DFT results

BaSrTi2O6 in Fm-3m, cubic (ε_[110] = -1%, uniaxial) was studied in PBE, where its E(ε) − E(0) equals 1.121 meV/atom and its σ_uniaxial (tensile > 0) equals -2.770 GPa.

Within PBE, PtNiGeSi in Pm, monoclinic (biaxially strained by -0.5% in the (010) plane) is found to have a N(E) within ~0.2 eV of EF of 0.358 states/eV per atom, an E(ε) − E(0) of 0.426 meV/atom and an average in-plane stress (tensile positive) of -0.870 GPa.

Within PBEsol, ZrGa3 in I4/mmm, tetragonal is found to have a N(E) within ~0.2 eV of EF of 0.276 states/eV per atom, a mean Fermi velocity ⟨vF⟩ of 7.348 10⁵ m/s, a direction-averaged Drude plasma frequency of 5.079 eV, an intraband plasma frequency ωp (E ∥ ab) of 5.221 eV, a Drude plasma frequency for light polarized along c of 4.782 eV and a direction-averaged ρλ of 15.30 10⁻¹⁶ Ω m².

Within PBEsol, BaCaTi2O6 in Fm-3m, cubic (biaxially strained by +3% in the (110) plane, cell otherwise fixed) is found to have a theoretical lowest direct bandgap of 1.644 eV.

Within PBE, TiSeN2S in I-4m2 (on the lattice of HfSeN2S) is found to have a N(E) within ~0.2 eV of EF of 0.735 states/eV per atom.

Within MS2, an ultrathin sheet of TaWTe4 (ε_biax = +1% in plane) is found to have a theoretical electronic band gap of 0.00 eV.

Within PBE, Ni6GaSn in P-6m2 (+3.6% biaxial strain in the (0001) plane) is found to have an atomic volume of 12.8 Å3/atom.

As measured, unstrained SrZn2Sb2 (P-3m1) has a band gap of 0.27 eV (polycrystal, thermal gap from the Seebeck maximum). Within PBEsol, SrZn2Sb2 in P-3m1, trigonal (ε_[11-20] = -3%, uniaxial) is found to have a theoretical electronic band gap of 0.00 eV.

RbTlPtI6 in F-43m, cubic was studied in r²SCAN, where its theoretical electronic band gap equals 0.35 eV.

Within GLLB-SC, SiGe3O8 in C2 (-0.8% biaxial strain in the (010) plane) is found to have a theoretical electronic band gap of 6.58 eV.

TaSbO5 in I4mm, tetragonal was studied in HSE06@PBE, where its theoretical lowest direct bandgap equals 3.821 eV.

Within MACE-MPA-0 (machine-learned potential), Sc2Al5BN8 in P3m1, trigonal is found to have an atomic volume of 11.0 Å3/atom.